First-principles data

Formula  Symmetry  Case  observed  Functional  Remark  Result
cation-codoped polar orthorhombic Hf0.5Zr0.5O2 containing Sc (12.5% of cation sites) and Ta (12.5% of cation sites)  -  stress-free, one quasi-random Hf12Zr12Sc4Ta4O64 cell  -  DFT-PBEsol  not checked against measurements  lattice constant a 5.222 Å; lattice constant b 5.005 Å; lattice constant c 5.035 Å
La2Cu2In  P4/mbm  -  a = 7.808, c = 4.001 Å (X-ray diffraction)  DFT-r2SCAN  -  lattice constant a 7.849 Å; lattice constant c 3.943 Å
Ge-doped layered hexagonal AlN with charge-compensating cation vacancies (Ge on 6.25%, vacancies on 2.08% of cation sites), layers held flat  -  stress-free, one quasi-random Al44Ge3N48 cell  -  DFT-r2SCAN  not checked against measurements  lattice constant a 3.292 Å; lattice constant c 4.168 Å
Sn-substituted perovskite CaTiO3 (3 Sn on Ti sites per 8 formula units)  -  one quasi-random cell, stress-free, space group P1, pseudocubic axes a ≤ b ≤ c  -  r2SCAN+rVV10  not checked against measurements  lattice constant a 3.852 Å; lattice constant b 3.866 Å; lattice constant c 3.870 Å; volume per formula unit 57.62 Å³; mean bond angle at the anions that join octahedra 151.0 degrees; largest deviation of a cell angle from 90° 1.4 degrees
HfO2 in the polar orthorhombic Pca2_1 structure with Y replacing 12.5% and Ge replacing 6.25% of the cations, charge-balanced by vacancies on 3.12% of the O sites  -  stress-free, one quasi-random Hf26Y4Ge2O62 cell  -  DFT-r2SCAN  not checked against measurements  lattice constant a 5.248 Å; lattice constant b 5.076 Å; lattice constant c 5.109 Å
La-substituted wurtzite Al0.67Sc0.33N (16.7% cation-site substitution)  -  (0001) film at +2% biaxial strain, one quasi-random Al24Sc16La8N48 cell  -  DFT-r2SCAN  not checked against measurements  lattice constant a 3.491 Å; lattice constant c 5.054 Å
polar Pca2₁ Hf0.5Zr0.5O2 containing Ca on 3.12% of cation sites together with compensating O-site vacancies on 1.56% of O sites  -  (001) film at +2% biaxial strain, one quasi-random Zr16Hf15CaO63 cell  -  DFT-PBEsol  not checked against measurements  lattice constant a 5.350 Å; lattice constant b 5.140 Å; lattice constant c 5.015 Å
Sc-substituted wurtzite AlN (45.8% cation-site substitution)  -  stress-free, one quasi-random Al26Sc22N48 cell  -  DFT-r2SCAN  -  lattice constant a 3.338 Å; lattice constant c 4.961 Å
perovskite BaTiO3  -  (110) film clamped to the lattice of SrRuO3, space group Amm2, pseudocubic axes a ≤ b  -  r2SCAN+rVV10  not checked against measurements  lattice constant a 3.989 Å; lattice constant b 3.989 Å; lattice constant c 3.910 Å; volume per formula unit 62.16 Å³; mean bond angle at the anions that join octahedra 173.2 degrees; largest deviation of a cell angle from 90° 2.3 degrees
wurtzite GaN with 12.5% Sr and 12.5% Ge on the cation sublattice  -  stress-free, one quasi-random Ga36Sr6Ge6N48 cell  -  r2SCAN+rVV10  not checked against measurements  lattice constant a 3.271 Å; lattice constant c 5.292 Å
polar orthorhombic (Pca21) HfO2 with Sr on 3.12% of the cation sites and compensating vacancies on 1.56% of the O sites  -  (001) film at +2% biaxial strain, one quasi-random Hf31SrO63 cell  -  r2SCAN+rVV10  not checked against measurements  lattice constant a 5.348 Å; lattice constant b 5.123 Å; lattice constant c 5.010 Å
rock-salt phase of AlN containing 2.08 at.% Be (cation basis) and 2.08 at.% O (anion basis)  -  stress-free, one quasi-random Al47BeN47O cell  -  DFT (LDA)  not checked against measurements  lattice constant a 4.007 Å
anatase TiO2 co-doped with 1 Ba and 2 Ta on Ti sites per 8 formula units  -  lowest arrangement found, stress-free, space group P2, the ideal anatase cell's axes a ≤ b  -  DFT (LDA)  not checked against measurements  lattice constant a 3.789 Å; lattice constant b 3.789 Å; lattice constant c 10.846 Å; volume per formula unit 38.93 Å³; largest deviation of a cell angle from 90° 0.3 degrees
Mg2Rh5GeB2  P4/mbm, #127  -  a = 9.317, c = 2.906 Å (diffraction)  DFT-r2SCAN  -  lattice constant a 9.332 Å; lattice constant c 2.909 Å
wurtzite AlN with 8.33% Mg and 8.33% Ge on the cation sublattice  -  stress-free, one quasi-random Al40Mg4Ge4N48 cell  -  DFT-HSE06  not checked against measurements  lattice constant a 3.126 Å; lattice constant c 5.006 Å
h-BN-like GaN constrained to flat layers with 50% cation-site Sc forming continuous columns along [0001]  -  stress-free, Ga24Sc24N48 cell  -  DFT-r2SCAN  -  lattice constant a 3.525 Å; lattice constant c 4.521 Å